First-principles data

Q: What does r2SCAN meta-GGA give for rhombohedral Au1 Ba2 Cu1 (R3m) (+1.2% axial strain in the [11̄00] direction)?
A: The lowest ω_opt(Γ) (< 0 if imaginary) is 45.42 cm⁻¹.

Task: estimate the DFT (PBEsol) result for tetragonal Ag1 Al1 Au2 (P4/mmm).
Answer: lowest ω_opt(Γ) (< 0 if imaginary) 63.61 cm⁻¹

Task: estimate the HSE06 hybrid DFT result for orthorhombic O6 Pb1 Pd1 Pt2 (Cmmm).
Answer: lowest ω_opt(Γ) (< 0 if imaginary) 74.41 cm⁻¹

Q: What does PET-MAD-S 1.6 (machine-learned potential) give for tetragonal Mo6 Nb1 Ta1 (P4/mmm) (-1% (100) biaxial strain)?
A: The lowest ω_opt(Γ) (< 0 if imaginary) is 109.9 cm⁻¹.

Q: What does HSE06 hybrid DFT give for chalcopyrite copper gallium sulfide (-3% axial strain in the [110] direction)?
A: The lowest ω_opt(Γ) (< 0 if imaginary) is 80.14 cm⁻¹.

Q: What does r2SCAN meta-GGA give for tetragonal Ag2 Ba2 F2 Se1 Te1 (P4mm)?
A: The lowest ω_opt(Γ) (< 0 if imaginary) is 40.29 cm⁻¹.

Task: estimate the PET-MAD-S 1.6+D3(BJ) (machine-learned potential) result for monoclinic Hf2 S3 Se1 (Pm) (-2.25% (100) biaxial strain).
Answer: lowest ω_opt(Γ) (< 0 if imaginary) 61.38 cm⁻¹

Q: What does DFT (PBEsol) give for orthorhombic Mo4 Nb3 Ta1 (Pmmm)?
A: The lowest ω_opt(Γ) (< 0 if imaginary) is 92.92 cm⁻¹.

Task: estimate the PET-OMat-S (machine-learned potential) result for TaTiNbAu (P4mm) (on the lattice of HfTiNbAu).
Answer: lowest ω_opt(Γ) (< 0 if imaginary) 79.04 cm⁻¹

Q: What does MACE-MPA-0 (machine-learned potential) give for Z-phase TaCrN (P4/nmm) (-1.5% biaxial strain in the (001) plane)?
A: The lowest ω_opt(Γ) (< 0 if imaginary) is 82.02 cm⁻¹.

Task: estimate the HSE06+D3(BJ) result for HfTiSe2Te2 (P-3m1) (+0.5% uniaxial strain along [11-20]).
Answer: lowest ω_opt(Γ) (< 0 if imaginary) 36.30 cm⁻¹

Q: What does r2SCAN meta-GGA give for cubic Cu1 Pd1 Sc2 (Fm3̄m)?
A: The lowest ω_opt(Γ) (< 0 if imaginary) is 77.77 cm⁻¹, the dimensionless electron–phonon coupling λel-ph is 0.431 and the electron mean free path λ (300 K) is 5.305 nm.

Q: What does r2SCAN meta-GGA give for β-ZrSi (Cmcm) (+2.4% uniaxial strain along [010])?
A: The lowest ω_opt(Γ) (< 0 if imaginary) is 158.9 cm⁻¹.

Task: estimate the HSE06 hybrid DFT result for hexagonal Ba3 La1 (P6̄m2).
Answer: lowest ω_opt(Γ) (< 0 if imaginary) 20.68 cm⁻¹

Task: estimate the HSE06 hybrid DFT result for rhombohedral Co1 F6 Pt1 (R3̄) (-1.6% (101̄0) biaxial strain).
Answer: lowest ω_opt(Γ) (< 0 if imaginary) 132.4 cm⁻¹

Q: What does r2SCAN meta-GGA give for Ba2CaWO6 (C2/m)?
A: The lowest ω_opt(Γ) (< 0 if imaginary) is 23.85 cm⁻¹, the mean electronic dielectric constant ε∞ is 4.176 and the orientationally averaged refractive index in the long-wavelength limit is 2.043.

Task: estimate the r2SCAN meta-GGA result for cubic Fe5 Hf1 (F4̄3m) (+1.2% axial strain in the [110] direction).
Answer: lowest ω_opt(Γ) (< 0 if imaginary) 157.9 cm⁻¹

Q: What does DFT (PBEsol) give for cubic Ir1 Pt3 Si8 (Pm3̄m)?
A: The lowest ω_opt(Γ) (< 0 if imaginary) is 103.8 cm⁻¹.

Q: What does r2SCAN meta-GGA give for rhombohedral Cl6 Cs1 V1 (R3̄)?
A: The lowest ω_opt(Γ) (< 0 if imaginary) is 47.98 cm⁻¹.

Q: What does r2SCAN meta-GGA give for triclinic Ag1 O3 S1 V1 Zn1 (P1)?
A: The lowest ω_opt(Γ) (< 0 if imaginary) is 53.31 cm⁻¹.

Q: What does PET-OMat-S (machine-learned potential) give for Nb2ZnC (P63/mmc)?
A: The lowest ω_opt(Γ) (< 0 if imaginary) is 58.76 cm⁻¹.

Q: What does r2SCAN meta-GGA give for antiperovskite Ti₃InN (+3% axial strain in the [001] direction)?
A: The lowest ω_opt(Γ) (< 0 if imaginary) is 163.8 cm⁻¹.

Task: estimate the PET-MAD-S 1.6 (machine-learned potential) result for hexagonal Mg3 Ti4 (P6/mmm) (using the Ti₄Al₃ cell parameters).
Answer: lowest ω_opt(Γ) (< 0 if imaginary) 122.8 cm⁻¹

Task: estimate the DFT (PBEsol) result for orthorhombic TeO₂ (tellurium dioxide) (Fdd2) (+3% (001) biaxial strain).
Answer: lowest ω_opt(Γ) (< 0 if imaginary) 132.1 cm⁻¹, mean electronic dielectric constant ε∞ 5.078 and orientationally averaged refractive index in the long-wavelength limit 2.253
Experiment gives unstrained TeO2 (alpha, tetragonal paratellurite, P41212) an electronic permittivity of 5.38 (single crystal, along c, 300 K, FT-IR reflectance). Experiment gives unstrained TeO2 (phase not stated) a refractive index of 2.26 (at 633 nm, circularly polarised light).